PET-MAD-S 1.6 (machine-learned potential) predicts that LiC in Immm, no. 71 (under uniaxial strain of -1.5% in the [001] direction) has a volume of 11.6 Å³ per atom. Experiment gives unstrained LiC (Immm) a volume of 11.99 Å³/atom (diffraction). MACE-MPA-0 (machine-learned potential) predicts that fcc Au has a volume of 18.1 Å³ per atom. As measured, Au (Fm-3m) has a volume of 16.96 Å³/atom (diffraction). rigid-ion Morse (force field) predicts that CaSc2Si2O8 in P-3c1, no. 165 has a volume of 14.7 Å³ per atom. PBE gives LiPt7 in Fm-3m, no. 225 (under uniaxial strain of +1.6% in the [110] direction) a volume of 15.2 Å³ per atom. In the lab, unstrained LiPt7 (Fm-3m) shows a volume of 14.41 Å³/atom (diffraction). PBEsol predicts that FePt6Si in P4/mmm, no. 123 has a volume of 14.3 Å³ per atom. LDA gives Sc2VN3 in P-3m1 (+1.2% uniaxial strain along [11-20]) a volume of 9.9 Å³ per atom. PBE predicts that AlSb in F-43m, no. 216 has a volume of 30.3 Å³ per atom. In experiments on AlSb (F-43m), the volume is 28.86 Å³/atom (diffraction). PET-MAD-S 1.6 (machine-learned potential) gives Ge5Si in P-3m1, no. 164 a volume of 22.4 Å³ per atom. SevenNet-l3i5+D3(BJ) (machine-learned potential) predicts that HfZr3O8 in I-42m, no. 121 (external pressure of 3 GPa) has a volume of 11.2 Å³ per atom. PBEsol predicts that AlN in Fm-3m has a volume of 8.3 Å³ per atom. Experiment gives AlN (P63mc) a volume of 10.43 Å³/atom (diffraction). PBE gives YSc3InN5 in Imm2 (at 10 GPa) a volume of 11.9 Å³ per atom. LDA gives CdAl2SnO6 in P-3m1 (-0.75% biaxial strain in the (0001) plane) a volume of 11.1 Å³ per atom.